First-principles data

InI<sub>3</sub> [R-3, rhombohedral] was studied in HSEsol, where its magnetization M equals 0.00 μ_B/atom.

HfNbFe<sub>3</sub>Cu [R3m, rhombohedral] was studied in DFT-r2SCAN, where its magnetization M equals 0.00 μ_B/atom.

AuScO [Pbam, orthorhombic] was studied in DFT-r2SCAN, where its magnetization M equals 0.00 μ_B/atom.

As<sub>2</sub>O<sub>5</sub> [Pnna, orthorhombic] was studied in DFT-r2SCAN, where its magnetization M equals 0.00 μ_B/atom.

Within DFT-r2SCAN, YFeAl<sub>2</sub> [Cmcm, orthorhombic] is found to have a magnetization M of 0.53 μ_B/atom.

Cu3Co4O7 [R3m] was studied in r2SCAN+U, where its magnetization M equals 0.00 μ_B/atom.

HgCd<sub>2</sub>BeTe<sub>4</sub> [Pmn2<sub>1</sub>, orthorhombic] was studied in r2SCAN+rVV10, where its magnetization M equals 0.00 μ_B/atom.

La<sub>2</sub>YCuO<sub>5</sub> [P31m, trigonal] was studied in DFT-r2SCAN, where its magnetization M equals 0.00 μ_B/atom.

Within OFR2, CoRhBi<sub>2</sub> [P-3m1, trigonal] is found to have a magnetization M of 0.00 μ_B/atom.

Within DFT-r2SCAN, GdTaO4 [P21/c] (remark: the magnetic order is undecided) is found to have a magnetization M of 0.00 μ_B/atom. When GdTaO4 (C2/c) is measured, the saturation moment per atom is 1.147 μB (powder, saturating magnetisation at 2 K and 9 T).

MgV<sub>2</sub>O<sub>3</sub> [I4/mmm, tetragonal] was studied in r2SCAN+U, where its magnetization M equals 0.00 μ_B/atom.

Within DFT-r2SCAN, CaIrO3-type Al2O3 [Cmcm] is found to have a magnetization M of 0.00 μ_B/atom.

CoGaSe3 [Cmc21] was studied in r2SCAN+rVV10, where its magnetization M equals 0.00 μ_B/atom.

Within DFT-r2SCAN, Zn<sub>3</sub>HfO<sub>5</sub> [Pbcm, orthorhombic] is found to have a magnetization M of 0.00 μ_B/atom.

Within r2SCAN+rVV10, MgBeTe2 [Pmn21] is found to have a magnetization M of 0.00 μ_B/atom.

Ca2OSe [Pnma] was studied in DFT-r2SCAN, where its magnetization M equals 0.00 μ_B/atom.

Y4AgGa3 [P-1] was studied in DFT-r2SCAN (remark: the magnetic order is undecided), where its magnetization M equals 0.15 μ_B/atom.

Ba<sub>2</sub>MgIrO<sub>6</sub> [Fm-3m, cubic] was studied in DFT-r2SCAN, where its magnetization M equals 0.00 μ_B/atom.

AgPdNbO<sub>4</sub> [C2, monoclinic] was studied in DFT-r2SCAN, where its magnetization M equals 0.00 μ_B/atom.

Tc<sub>4</sub>Os<sub>3</sub>Al [P-1, triclinic] was studied in DFT-r2SCAN, where its magnetization M equals 0.00 μ_B/atom.

Within r2SCAN+U, Mn<sub>5</sub>TaW<sub>2</sub>O<sub>12</sub> [P1, triclinic] (remark: the magnetic order is undecided) is found to have a magnetization M of 0.10 μ_B/atom.

Within r2SCAN+U, Cs<sub>2</sub>BaU<sub>2</sub>O<sub>7</sub> [I4/mmm, tetragonal] is found to have a magnetization M of 0.00 μ_B/atom.

YBiHfO5 [Pbca] was studied in r2SCAN+rVV10, where its magnetization M equals 0.00 μ_B/atom.

FePtSi2 [P21/c] was studied in DFT-r2SCAN, where its magnetization M equals 0.00 μ_B/atom.

Ni2Pd9CdTe2 [P4/mmm] was studied in DFT-r2SCAN (remark: the magnetic order is undecided), where its magnetization M equals 0.16 μ_B/atom.

Within DFT-r2SCAN, ordered Sc<sub>0.75</sub>Ga<sub>0.25</sub>N [Cmmm, orthorhombic] is found to have a magnetization M of 0.00 μ_B/atom.

TaZn [Imma, orthorhombic] was studied in DFT-r2SCAN, where its magnetization M equals 0.00 μ_B/atom.

Within DFT-r2SCAN, SrZr(BO<sub>3</sub>)<sub>2</sub> [R-3c, rhombohedral] is found to have a magnetization M of 0.00 μ_B/atom.

Within DFT-r2SCAN, Ba<sub>2</sub>SnMo<sub>2</sub>N<sub>4</sub> [I4/mmm, tetragonal] is found to have a magnetization M of 0.19 μ_B/atom.

Within DFT-HSE06, CoPtGa<sub>2</sub>O<sub>6</sub> [Ibca, orthorhombic] is found to have a magnetization M of 0.00 μ_B/atom.

Within r2SCAN+rVV10, Hg3Cd2Te5 [R3m] is found to have a magnetization M of 0.00 μ_B/atom.

Ba<sub>3</sub>Sr<sub>2</sub>La<sub>10</sub>Al<sub>6</sub>Mo<sub>4</sub>O<sub>35</sub> [Immm, orthorhombic] was studied in DFT-r2SCAN, where its magnetization M equals 0.00 μ_B/atom.